AuCuSn2 (P-3m1, trigonal)
functional: MACE-MPA-0 (machine-learned potential)
remark: without LO-TO splitting
highest Γ-point phonon frequency: 178 cm^-1

ZB InP, +1.2% uniaxial strain along [111]
functional: PBEsol on HSE06 bands + SOC
isotropically averaged electron mobility μ_e at 300 K: 3858 cm² V⁻¹ s⁻¹
electron mobility parallel to the applied stress at 300 K: 3967 cm² V⁻¹ s⁻¹
average electron mobility perpendicular to the stress at 300 K: 3804 cm² V⁻¹ s⁻¹
one-third of the trace of the hole mobility tensor at 300 K: 196.5 cm² V⁻¹ s⁻¹
longitudinal hole mobility μ_h (along the stress, T = 300 K): 93.46 cm² V⁻¹ s⁻¹
average hole mobility perpendicular to the stress at 300 K: 248.1 cm² V⁻¹ s⁻¹
experiment: unstrained InP (cubic, F-43m): hole mobility = 150 cm²/(V s) (300 K); unstrained InP (sphalerite, F-43m): electron mobility = 4600 cm²/(V s) (298 K)

MgCdSe2 (P-4m2, tetragonal)
functional: DFT (LDA)
bulk modulus K: 54 GPa

collapsed tetragonal CaFe2As2 (I4/mmm, tetragonal)
functional: PET-OMAD-S (machine-learned potential)
V/N: 16 Å³/atom

Y3CuAu2 (P-3m1, trigonal)
functional: PET-OMAD-S (machine-learned potential)
G_H: 32.75 GPa
E_VRH: 87.01 GPa
highest phonon frequency at q = 0 for the cell used in the calculation: 147.6 cm^-1
ΔH_mix relative to YCu (Pm-3m) and YAu (Pm-3m): 2.110 meV/atom
Hill-averaged Poisson ratio: 0.328
longitudinal sound velocity v_l (polycrystalline): 3.723 km s⁻¹

B2 RuAl, at 2.5 GPa
functional: WC
V/N: 13 Å³/atom
experiment: RuAl (Pm-3m) at ambient pressure: volume = 13.39 Å³/atom (diffraction)

WMo3N4 (P-6m2, hexagonal)
functional: DFT-PBE
remark: doubtful: it includes the strain energy of another functional's geometry
E_f: -0.4 eV per atom

B2 ScRu (Pm-3m, cubic)
functional: DFT-r2SCAN
DOS within ~0.2 eV of E_F: 0.793 states/eV per atom
average electron speed at the Fermi level: 5.914 10⁵ m/s
direction-averaged ω_p: 7.603 eV
bulk resistivity × MFP, directional mean: 6.505 10⁻¹⁶ Ω m²